First-principles data

- (10$\bar{1}$1) CaSnO$_3$ surface (R$\bar{3}$, #148), 18.2 Å thick film: TM VBM depth below vacuum 5.03 eV [expt.: CaSnO3 (Pnma): ionisation energy = 8.305 eV (film, 12 nm, in situ UPS)]
- KNaZnSe$_2$ (C2/c, #15): DFT-HSE06 calculated direct band gap 2.793 eV, m$_h$* (harmonic average over directions) 0.954 mₑ
- CuSn$_2$As$_3$ (Cc, #9): DFT (LDA) calculated VBM–CBM gap 0.00 eV
- (110) Sr$_2$RuH$_6$ surface (Fm$\bar{3}$m, #225), 5.3 Å thick film: DFT (LDA) electron affinity (EA) 1.33 eV
- Zr2Ni3Ir (R-3m): DFT-PBEsol formation energy per atom -0.58 eV/atom
- SrY$_3$In$_2$ (Pmc2$_1$, #26): DFT-r2SCAN mean density of states in a window of roughly ±0.4 eV centred on E$_F$ 0.774 states/eV per atom
- LaFe$_2$PN (Cmcm, #63), arsenic-for-phosphorus substitution, 1-in-6 replacement: DFT-r2SCAN (remark: doubtful: the cells may be in different spin or electronic states, so their differences needn't come from the stated change) total spin moment per cell 28.69 μB
- ordered Sn$_{0.25}$Si$_{0.25}$Ge$_{0.5}$ (Pmm2, #25), neutral germanium vacancy (site 3 of 6), 32-atom supercell: DFT-HSE06 calculated occupied-unoccupied gap 0.000 eV, largest local magnetic moment (spin contribution) 0.000 μB
- (11$\bar{2}$0) IrCu$_3$ surface (R$\bar{3}$m, #166), 3.9 Å thick film: DFT (LDA) (remark: doubtful) mean density of states in a window of roughly ±0.2 eV centred on E$_F$ 0.836 states/eV per atom
- Hf$_2$TiRu$_6$Fe$_3$C$_3$ (C2/m, #12): PET-OMat-S (machine-learned potential) transverse acoustic velocity v$_T$ in polycrystalline form 3.793 km/s, Debye temperature from elastic constants 538.0 K
- TiMo$_7$ (P2/m, #10), neutral molybdenum vacancy (site 1 of 4), 32-atom supercell: DFT-r2SCAN mean density of states in a window of roughly ±0.4 eV centred on E$_F$ 0.680 states/eV per atom
- Nb$_6$InS$_8$ (P3, #143), neutral sulfur antisite on the niobium site (site 1 of 2), 30-atom supercell: DFT-r2SCAN average outward relaxation of the first-neighbor shell around the defect 0.098 angstrom, max. displacement of host atoms 0.365 angstrom
- Cd<sub>2</sub>KNaSb<sub>2</sub>(11-20) surface (P-3m1), 7.2 Å thick film: DFT-PBEsol workfunction 3.86 eV
- ZrSiP$_2$ (Pm, #6), tin-for-silicon substitution, doped with 25% tin: DFT-HSE06 mean density of states in a window of roughly ±0.4 eV centred on E$_F$ 0.045 states/eV per atom
- (010) GaNbO$_4$ surface (Pnc2, #30), 9.3 Å thick film: LAK VBM depth below vacuum 9.08 eV
- (111) Rb$_2$ReCl$_6$ surface (Fm$\bar{3}$m, #225), 23.0 Å thick film: DFT-r2SCAN (remark: not the ground state) electron affinity (EA) 3.95 eV
- MoNi3 (Pm-3n), neutral Mo vacancy, 32-atom cell, Ni-rich: TM (remark: doubtful: it includes the strain energy of another functional's geometry) defect formation enthalpy ΔH$_f$ 3.09 eV
- (11$\bar{2}$0) MgPb$_2$SSe$_2$ surface (P3m1, #156), 10.2 Å thick film: DFT-r2SCAN VBM depth below vacuum 5.01 eV
- Rh$_2$B, thin film exposing the (001) face, about 8 Å thick, with gold in place of the outermost rhodium: DFT-PBEsol workfunction 5.15 eV
- SnGe$_4$CSi$_2$ (P1, #1): DFT-PBEsol Hill-averaged shear modulus G$_H$ 55.33 GPa, isotropic Young's modulus in the Voigt–Reuss–Hill (VRH) scheme 137.1 GPa, highest Γ-point phonon frequency of the simulation cell 714.2 cm-1, mixing enthalpy with respect to I$\bar{4}$ SnGe$_5$Si$_2$ and I$\bar{4}$ SnC$_5$Si$_2$ 67.62 meV/atom, Poisson's ratio (Hill) 0.239, empirically estimated Vickers hardness 8.355 GPa
- ordered CdS$_{0.125}$Se$_{0.875}$ (P3m1, #156), zinc-for-cadmium substitution (site 7 of 8), 1-in-24 replacement: DFT-HSE06 calculated max. energy gap near E$_F$ 1.578 eV, calculated occupied-unoccupied gap 1.578 eV
- Ca$_2$Ir$_2$GaAl (C2/c, #15): DFT-PBEsol formation energy per atom -0.57 eV/atom
- TiNbO$_4$ (Cm, #8), neutral oxygen vacancy (site 7 of 9), vs. pure elements, 36 atoms/cell: r2SCAN+rVV10 (remark: doubtful: it includes the strain energy of another functional's geometry) defect formation enthalpy ΔH$_f$ 6.29 eV
- Ba$_2$LaNbO$_6$ (I4/m, #87), neutral lanthanum vacancy, 40-atom supercell: DFT-PBEsol total spin moment per cell 3 μB, largest local magnetic moment (spin contribution) 0.493 μB
- Ru$_2$CoAl$_3$ (Fmmm, #69): DFT (LDA) (remark: doubtful) mean density of states in a window of roughly ±0.4 eV centred on E$_F$ 0.707 states/eV per atom
- Cu$_2$SiSe$_3$ (Imm2, #44), neutral selenium antisite on the copper site, 30-atom supercell: r2SCAN+SOC mean density of states in a window of roughly ±0.4 eV centred on E$_F$ 0.286 states/eV per atom
- Ba$_3$LaTa$_2$O$_9$ (P$\bar{3}$m1, #164), titanium-for-tantalum substitution, 1-in-6 replacement: DFT-HSE06 energy of substitution -1.83 eV
- Sr$_4$Zn (Pm$\bar{3}$m, #221), gallium-for-zinc substitution, 1-in-8 replacement: DFT-PBEsol mean density of states in a window of roughly ±0.4 eV centred on E$_F$ 1.327 states/eV per atom
- BiSbSSe$_2$ (Cm, #8): SCAN CBM effective mass 0.20 mₑ
- (010) In$_2$AlBSb$_4$ surface (Cm, #8), 4.3 Å thick film: DFT-HSE06 VBM depth below vacuum 5.41 eV
- Pt$_6$Ga$_8$Si (R$\bar{3}$, #148): PET-MAD-S 1.6 (machine-learned potential) formation energy per atom -0.63 eV/atom
- WMoSe2Te2, neutral Te vacancy in a sheet, 36-atom cell: DFT-PBEsol (remark: doubtful) electron affinity (EA) 4.09 eV